Calculated properties

compound & symmetry & method & volume [Å³ per atom] & measured \\
\hline
Zr3Re2Ga & P-3m1 & DFT (r2SCAN) & 18.1 & - \\
K$_2$S$_2$O$_6$ (potassium dithionate) & P321, no. 150 & r2SCAN+rVV10 & 16.6 & volume 17.40 Å³/atom (diffraction) \\
TaHfC & Pnma, no. 62 & DFT (r2SCAN) & 14.9 & - \\
KHoW2O8 & C2/c & hybrid DFT (HSE06) & 13.1 & - \\
CdCaO$_2$ & R-3m, no. 166 & hybrid DFT (HSE06) & 13.3 & - \\
SnTi$_3$C$_2$ MAX phase & - & DFT (r2SCAN) & 13.3 & - \\
Ba$_2$P$_2$Se$_6$ (barium hexaselenohypodiphosphate) & P2$_1$/c, no. 14 & DFT (r2SCAN) & 29.6 & volume 28.68 Å³/atom (diffraction) \\
TaKB$_2$O$_6$ & Pmn2$_1$, no. 31 & hybrid DFT (HSE06) & 13.7 & - \\
InSbO$_4$ (indium antimonate) & P2/c, no. 13 & DFT (r2SCAN) & 12.1 & - \\
BiPt2Te3 & P3m1 & r2SCAN+rVV10 & 25.3 & - \\
RuAsP & P2/m, no. 10 & r2SCAN+rVV10 & 15.6 & - \\
Y$_2$GeAs & Cmcm, no. 63 & DFT (r2SCAN) & 23.9 & - \\
Y4Ga2O9 & P21/c & DFT (r2SCAN) & 14.0 & - \\
ordered Hf$_{0.5}$Zr$_{0.5}$N & R-3m, no. 166 & DFT (r2SCAN) & 11.8 & - \\
B2 YMg & Pm-3m & DFT (r2SCAN) & 27.8 & volume 27.37 Å³/atom (diffraction) \\
Mn$_4$PbO$_8$ & C2/m, no. 12 & r2SCAN+U & 14.1 & - \\